Computed values

Crystal  Space group  System  Functional  Remark  Result  experiment
Ne  Im-3m  +3% biaxial strain in the (001) plane  r2SCAN+D3(BJ)  -  theoretical band-gap energy 13.20 eV  unstrained Ne (solid, Fm-3m): band gap = 21.42 eV (exciton absorption spectrum)
monoclinic HfZr₅N₅  C2/m  -  r2SCAN  -  mean atomic volume 13.1 Å3/atom  -
Co6Zn3Al2Ga  Cmmm  -  PBEsol  -  mean atomic volume 11.3 Å3/atom  -
monoclinic La₂Sc₄As₂S  Cm  -1.6% biaxial strain in the (001) plane  r2SCAN  -  mean atomic volume 23.8 Å3/atom  -
monoclinic CuCPS  Pm  -  PBEsol  -  mean atomic volume 17.4 Å3/atom  -
stannite Cu₂ZnGeSe₄  I4̄2m  +2.25% biaxial strain in the (110) plane  HSE06  -  theoretical minimum direct energy gap 0.719 eV; ΔE vs. the undeformed cell 8.339 meV atom⁻¹; direction-averaged in-plane stress σ_ip (positive for tension) 2.681 GPa  unstrained Cu2ZnGeSe4 (I-4): band gap = 1.38 eV (powder, diffuse reflectance)
layered hexagonal MgMoN₂  -  +1% uniaxial strain along [11-20], other dimensions held  LDA  -  effective mass of electrons 0.58 m_e  -
Si2CSn  Pmm2  at 4.5 GPa  rev-vdW-DF2  doubtful: the average over energy may be far from the value at the Fermi level itself, and can even change the other way  average DOS within approximately ±0.2 eV of the Fermi level 0.410 states/eV per atom  -
monoclinic Zr₃Si₂GeN₈  Cm  at 10 GPa  r2SCAN  -  effective mass of electrons 0.30 m_e  -
monoclinic Cd₄HgSTe₄  Cm  -  Stillinger-Weber (force field)  -  mean atomic volume 31.9 Å3/atom  -
rhombohedral Na₄AgI₅  R3̄m  -  SevenNet-0 (machine-learned potential)  -  mean atomic volume 33.5 Å3/atom  -
triclinic Ca₂IrBiO₆  P1̄  on the lattice of Sr2IrBiO6  LDA  -  theoretical band-gap energy 0.00 eV  -
C2H3AuClN  P21/m  at 0.5 GPa  rVV10  -  mean atomic volume 13.5 Å3/atom  -
monoclinic PbMgSeTe  P2/m  -  PET-OMat-S (machine-learned potential)  -  arithmetic mean of the Voigt and Reuss shear moduli 23.52 GPa; Hill Young's modulus E_H 60.24 GPa; Poisson's ratio (Voigt–Reuss–Hill average) 0.281; speed of sound (longitudinal, polycrystalline) 3.463 km/s; polycrystalline shear wave velocity 1.913 km/s; Debye temperature from elastic wave velocities 208.2 K  -
tetragonal MgSn₃O₄  P4mm  -  MACE-MPA-0+D3(BJ) (machine-learned potential)  doubtful: the cell is unstable against strain in DFT  arithmetic mean of the Voigt and Reuss shear moduli 18.25 GPa; Hill Young's modulus E_H 48.62 GPa; elastic stiffness constant C11 102.6 GPa; elastic stiffness constant C12 85.04 GPa; elastic stiffness constant C13 26.40 GPa; elastic stiffness constant C33 40.90 GPa  -
Mg3InSn4  Pmmm  -  PET-MAD-S 1.6 (machine-learned potential)  -  mean atomic volume 24.0 Å3/atom  -